Computed values

crystal  space group  case  functional  remark  result  experiment
La3MoO6  R-3  (11-23) surface  r²SCAN+U  may be polar  surface energy 1.05 J/m²  -
Pd1 Ti2 V1  Fm-3m  -  r2SCAN  -  bulk modulus 137 GPa  -
O1 Zr3  R-3c  -  r2SCAN  -  elongation of the equilibrium shape 1.07; flatness of the equilibrium shape 1; mean surface energy of the equilibrium shape 1.88 J/m²; formation energy of a 5 nm particle -1.257 eV per atom; sphericity of the equilibrium shape 0.96  -
Hf2ZrN4  Cmcm  -  r²SCANh  -  calculated least direct gap 1.03 eV; calculated band gap with spin-orbit coupling 0.78 eV; density 10.02 g/cm³  -
Ag2HgSiTeSe3  Cm  -  HSE06  -  complexity factor of the holes in HSE06 3.1; hole mass in HSE06, in the lightest direction 0.31 mₑ; hole mass in HSE06, in the heaviest direction 2.72 mₑ; least vertical distance from the holes' band to the next, near its edge, in HSE06 0.26 eV; assured complexity factor of the holes in HSE06 1.3; assured density-of-states mass of the holes in HSE06 0.64 mₑ  -
(201)-oriented La1 Pt2 Si2 surface  P4/nmm  -  r2SCAN  -  surface energy 1.35 J/m²  -
SrPd2Sb2  P4/nmm  (101) surface  r²SCAN+rVV10  -  surface energy 0.93 J/m²  -
Ca3 Cd3 Ga8  Immm  -  r2SCAN  -  volume 20.6 Å³ per atom  -
Cu2 Hg1 Sn1 Te4  I-42m  -  HSE06+D3  -  volume 28.8 Å³ per atom  -
(221)-oriented Bi1 H1 Rh3 surface  Pm-3m  -  r2SCAN  -  surface energy 1.33 J/m²  -
(101)-oriented S12 Sn5 Ti3 surface  Pm  -  r²SCAN+rVV10  -  surface energy 0.32 J/m²  -
CdZn3Te4  P-4m2  -  r²SCAN+rVV10  -  density 5.74 g/cm³; energy above competing phases 9 meV/atom; cohesive energy 2.57 eV/atom  -
AsO2  Pnma  -  r²SCAN+rVV10  -  volume 13.4 Å³ per atom  volume = 13.63 Å³/atom (diffraction)
Ag1 Al1 Ge1 Se4  I-4  -  r2SCAN  -  density 4.88 g/cm³; energy above competing phases -1 meV/atom; cohesive energy 3.48 eV/atom  -
Bi7 Cu1 O32 V8  P1  -  r2SCAN  -  volume 13.2 Å³ per atom  -
Ga5 Sc3  Pnma  -  r²SCAN+rVV10  -  net magnetic moment 0.00 μB per atom  -
Pd2 Y1 Zn9  I4_1/amd  -  r2SCAN  -  density 7.94 g/cm³; energy above competing phases 18 meV/atom; cohesive energy 2.51 eV/atom; states at Fermi level 0.44 per eV per atom  -
Ge7 Ru3  Im-3m  neutral point defect Va_Ru  r2SCAN  -  change of the net moment by a vacancy 0.00 μB  -
O15 P4 Ta2  P2_1  gap: HSE06  the Bethe-Salpeter equation (on r²SCAN's bands, from HSE06's gap)  -  photon energy of the first bright exciton (counted from HSE06's gap) 4.94 eV  -
In1 Sc1 Te3  R3m  -  HSE06+D3  -  calculated least direct gap 1.59 eV; calculated band gap with spin-orbit coupling 0.83 eV; density 5.81 g/cm³; energy above competing phases 17 meV/atom  -
Ca2In  Pnma  (100) surface  r2SCAN  -  surface energy 0.63 J/m²  -
Bi8 Se3  R-3m  -  HSE06 with spin-orbit coupling  -  calculated band gap 0.00 eV  -
Na5AgO4  C2/m  -  r2SCAN  -  density 3.26 g/cm³; energy above competing phases -5 meV/atom; cohesive energy 3.15 eV/atom  -
Ag8 Bi1 Ga7 O16  P1  -  r²SCANh  -  net magnetic moment 0.00 μB per atom  -
ordered Mg0.25Cd0.75S  Pmn2_1  -  HSE06+D3  -  formation energy -0.96 eV per atom  -
wurtz-kesterite Ag2ZnSiS4  -  -  an optimally tuned hybrid with spin-orbit coupling  -  calculated band gap 3.46 eV  band gap = 3.28 eV (monoclinic, direct)
Ga1 K2 Na1 P2  Ibam  -  r2SCAN  -  bulk modulus 27 GPa  -
Mg7 O16 Pt1 V8  P-1  -  HSE06  -  net magnetic moment 0.00 μB per atom  -
O1 Si1 Ti3  Cmcm  -  r2SCAN  -  shear modulus 101 GPa; Young's modulus 256 GPa  -
Co1 Ir3  I4/mmm  -  r2SCAN  -  net magnetic moment 0.67 μB per atom  -
(331)-oriented Pb1 Sn1 surface  F-43m  -  r²SCAN+rVV10  -  surface energy 0.57 J/m²  -
KLiZnO2  C2/m  -  r2SCAN  -  bulk modulus 68 GPa  -